Computed values

Q: What does PBEsol give for O6 Pb2 Ru1 Ta1 (space group #225) (at 4 GPa)?
A: The a is 7.910 Å, the density ρ is 10.63 g/cm^3, the mean nearest-neighbor separation is 2.140 Å and the mean bond length between the Ru site and its 6 nearest neighbours is 1.980 Å.

Q: What does PBEsol give for Ba2 O6 Pb1 Zr1 (space group #123) (-1.2% biaxial strain in the (001) plane)?
A: The a is 4.181 Å, the cell length c is 8.478 Å, the density ρ is 7.496 g/cm^3, the mean nearest-neighbor separation is 2.257 Å, the shortest Pb nearest-neighbour distance is 2.091 Å and the distance from lead to the furthest atom in its first coordination sphere is 2.170 Å.

Q: What does PBEsol give for full-Heusler VFe2Sn (remark: not the ground state)?
A: The a is 5.901 Å, the density ρ is 9.094 g/cm^3 and the mean nearest-neighbor separation is 2.555 Å.
Experimentally, it has a = 5.959 Å (diffraction).

Task: estimate the PBE result for Ge6 Pb1 Sn1 (space group #6) (-1% biaxial strain in the (100) plane).
Answer: a 7.429 Å, b lattice parameter 4.225 Å, cell length c 7.377 Å, density ρ 5.784 g/cm^3, mean nearest-neighbor separation 2.545 Å and shortest Pb nearest-neighbour distance 2.684 Å

Q: What does PBEsol give for Co1 Ru1 Si4 (space group #166)?
A: The a is 3.741 Å, the cell length c is 20.21 Å, the density ρ is 5.537 g/cm^3, the mean nearest-neighbor separation is 2.302 Å, the shortest Si nearest-neighbour distance is 2.250 Å and the distance from silicon to the furthest atom in its first coordination sphere is 2.729 Å.

Task: estimate the PBE result for Ba1 Cd2 P2 (space group #164) (+0.8% biaxial strain in the (0001) plane).
Answer: a 4.487 Å, cell length c 7.561 Å, density ρ 5.343 g/cm^3, mean nearest-neighbor separation 2.820 Å, shortest Ba nearest-neighbour distance 3.274 Å and distance from barium to the furthest atom in its first coordination sphere 3.274 Å
Experiment gives unstrained Ba1 Cd2 P2 (P-3m1) a = 4.402 Å (powder, Guinier X-ray diffraction).

Task: estimate the r2SCAN+rVV10 result for Co1 P1 Se3 (space group #148).
Answer: a 6.164 Å, cell length c 18.32 Å, density ρ 5.404 g/cm^3, mean nearest-neighbor separation 2.327 Å, shortest P nearest-neighbour distance 2.242 Å and distance from phosphorus to the furthest atom in its first coordination sphere 2.332 Å

Task: estimate the PBE result for Cr1 Li1 O2 (space group #12).
Answer: a 4.947 Å, b lattice parameter 2.942 Å, cell length c 5.127 Å, density ρ 4.272 g/cm^3, mean nearest-neighbor separation 2.028 Å and β angle of the conventional unit cell 108.7 degrees

Task: estimate the PBE result for ordered Mg0.125Cd0.375Zn0.5O (space group #156) (+1.5% biaxial strain in the (0001) plane).
Answer: a 3.448 Å, cell length c 22.13 Å, density ρ 5.473 g/cm^3, mean nearest-neighbor separation 2.036 Å, shortest Zn nearest-neighbour distance 1.981 Å and distance from zinc to the furthest atom in its first coordination sphere 2.073 Å

Q: What does PBE+U give for Cr1 F6 K1 Mn1 (space group #74)?
A: The a is 7.437 Å, the b lattice parameter is 7.519 Å and the cell length c is 10.72 Å.

Task: estimate the PBE+U result for Co7 Eu3 Ga6 Ni2 (space group #38).
Answer: a 4.067 Å, b lattice parameter 15.71 Å and cell length c 8.891 Å

Q: What does PBEsol give for NbW2Mo2 (space group Fmmm) (-1% biaxial strain in the (100) plane)?
A: The a is 3.185 Å, the b lattice parameter is 4.431 Å, the cell length c is 22.21 Å, the density ρ is 13.83 g/cm^3, the mean nearest-neighbor separation is 2.703 Å and the shortest Nb nearest-neighbour distance is 2.728 Å.